Calculated properties

| Compound | Symmetry | System | Functional | Volume [Å³/atom] | experiment |
|---|---|---|---|---|---|
| hafnium vanadium oxide HfVO4 | P4/mmm, no. 123 | at 6 GPa | DFT-PBEsol | 9.4 | - |
| Ba4Bi2PN | Amm2, no. 38 | - | PET-MAD-S 1.6 (machine-learned potential) | 35.5 | - |
| Sn3Ge4SeTe6 | Cm | -1% biaxial strain in the (001) plane | PET-MAD-S 1.6 (machine-learned potential) | 29.3 | - |
| PtHg2 | P4/mmm | -1.5% uniaxial strain along [110] | DFT-r2SCAN | 22.5 | unstrained PtHg2 (P4/mmm): volume = 21.33 Å³/atom (diffraction) |